With AM05, we obtain for Zn2YGe in P4/mmm (biaxially strained by +2.4% in the (001) plane) a volume of 18.7 Å³/atom.
With DFT-r2SCAN, we obtain for RuIn3 in P42/mnm (+1% biaxial strain in the (110) plane) a volume of 22.8 Å³/atom.
Calculations on Sn3Ge2S10 in P-3m1 (biaxially strained by -2.4% in the (0001) plane) with rVV10 yield a volume of 21.7 Å³/atom.
Calculations on palladium tetrachloride in I41md with DFT-r2SCAN yield a volume of 22.9 Å³/atom.
Calculations on wakefieldite (yttrium orthovanadate) with DFT (LDA) yield a volume of 12.7 Å³/atom. When it is measured, the volume is 13.28 Å³/atom (diffraction).
With DFT-HSE06, we obtain for TaAl2C3 in P-3m1 a volume of 10.2 Å³/atom.
Calculations on V2NbTa4 in Cmmm with DFT-HSE06 yield a volume of 16.8 Å³/atom.
With DFT (LDA), we obtain for NbRhPtPd in I-4m2 a volume of 14.7 Å³/atom.
With MS2, we obtain for CaAgGaAl2 in I4mm a volume of 20.0 Å³/atom.
With r²SCAN+D3(BJ), we obtain for copper diselenite in C2/c (remark: not the ground state) a volume of 13.7 Å³/atom. Experimentally, CuSe2O5 (C2/c) has a volume of 13.97 Å³/atom (292 K, diffraction).
With DFT-HSE06, we obtain for Hg4STe3 in R3m a volume of 32.9 Å³/atom.
Calculations on LaCa2Ba in P4/mmm with DFT-PBEsol yield a volume of 43.1 Å³/atom.
Calculations on Au2RbAsSe4 in I222 (external pressure of 1.5 GPa) with DFT-PBEsol yield a volume of 26.8 Å³/atom.
Calculations on Au9Pd2Li in P-3m1 with DFT-PBEsol yield a volume of 16.2 Å³/atom.
With WC, we obtain for magnesium selenide in Cm a volume of 26.8 Å³/atom.
With DFT-HSE06, we obtain for InAg5 in P-6m2 a volume of 18.8 Å³/atom.